Simulation summary

| compound | space group | theory | formation energy from the elements [eV per atom] | measured |
|---|---|---|---|---|
| Tl3ScSb2Se6 | C2/m | r2SCAN+rVV10 | -0.74 | - |
| Sc3Au2In | P-3m1 | r²SCAN | -0.76 | - |
| C10H18CdO9 | C2/c | r2SCAN+rVV10 | -0.68 | - |
| Sc5Rh6Al | Immm | r²SCAN | -1.09 | - |
| TlPdScCl6 | P312 | r2SCAN+rVV10 | -1.58 | - |
| Mg2Ir5ZnP2 | P4/mbm | r²SCAN | -0.51 | - |
| BaRh3In2 | P6/mmm | r²SCAN | -0.43 | - |
| cubic distrontium silicide | - | r²SCAN | -0.46 | Sr2Si (Pnma): formation enthalpy = -119.1 kJ/mol (powder, 298 K, Knudsen effusion mass spectrometry and weight loss) |
| CoPtB | Fdd2 | r²SCAN | -0.14 | - |
| Hf3Pd2N | Cmmm | r²SCAN | -1.01 | - |
| TlVF4 | P21/m | r2SCAN+U | -2.81 | - |
| La2Fe5B4 | Fmmm | r²SCAN | -0.18 | - |